Nb3KO8 (space group P21/c) by HSE06 hybrid DFT -> calculated bandgap 4.47 eV; vs expt.: Nb3KO8 (Cmcm): optical gap 3.7 eV (at an unstated temperature, on a powder)
langasite-type SnGa5La3O14 by TASK -> calculated bandgap 5.28 eV; vs expt.: band gap 4.6 eV (UV-vis absorption edge)
Ga2AlP3 (space group I-4m2) by r2SCAN meta-GGA -> calculated bandgap 1.90 eV
Al4Te3S (space group P63mc) by r2SCAN+rVV10 -> calculated bandgap 1.15 eV
Hg4Se3S (space group P3221) by r2SCAN meta-GGA -> calculated bandgap 1.50 eV
AlK2HF4 (space group P4/mmm) by HSE06 hybrid DFT -> calculated bandgap 7.18 eV
V8O (space group P42/mnm) by HSE06 hybrid DFT -> calculated bandgap 0.00 eV
Dy2Te4O11 (space group C2/c) by HSE06 hybrid DFT (remark: 4f levels left out) -> calculated bandgap 4.72 eV
AgBF4 (space group Pnma) by HSE06 hybrid DFT -> calculated bandgap 5.35 eV
GaCdPS (space group R3m) by HSE06 hybrid DFT -> calculated bandgap 2.20 eV
SmLiTe2 (space group R-3m) by HSE06 hybrid DFT (remark: 4f levels left out) -> calculated bandgap 1.47 eV
AlNdBa2O5 (space group P21) by r2SCAN meta-GGA (remark: 4f levels left out) -> calculated bandgap 4.46 eV